Simulation summary

InCu2Y (space group #51) by r²SCAN -> cell volume per atom 18.6 A^3/atom [experiment: InCu2Y (Fm-3m): volume = 17.98 Å³/atom (diffraction)]
Co3Al2Si (space group P4/mmm) by r²SCAN -> cell volume per atom 11.0 A^3/atom
PuTlCl6 (space group #148) by r2SCAN+rVV10 -> cell volume per atom 30.5 A^3/atom
MnTiO4 (space group Cccm) by r2SCAN+U -> cell volume per atom 10.9 A^3/atom
NaPuH2F6 (space group #14) by r²SCAN -> cell volume per atom 12.8 A^3/atom
GaMnSc (space group #194) by r²SCAN -> cell volume per atom 17.6 A^3/atom
TmTbK2O4 (space group #10) by r²SCAN -> cell volume per atom 15.8 A^3/atom
KCuAuBr6 (space group P1) by r2SCAN+rVV10 -> cell volume per atom 31.3 A^3/atom
FrCrN2 (space group Fd-3m) by r²SCAN -> cell volume per atom 17.6 A^3/atom
Zn2Au10La (space group #69) by r²SCAN -> cell volume per atom 18.6 A^3/atom
Au3RuLa4 (space group #123) by r²SCAN -> cell volume per atom 25.7 A^3/atom
InScZnTe3 (space group #63) by r2SCAN+rVV10 -> cell volume per atom 28.7 A^3/atom